Formula; Method; Mean atomic volume [Å^3/atom]; experimental value
alpha-sodium hydroxide; AM05; 10.9; NaOH (P21/m): volume = 10.98 Å³/atom (diffraction)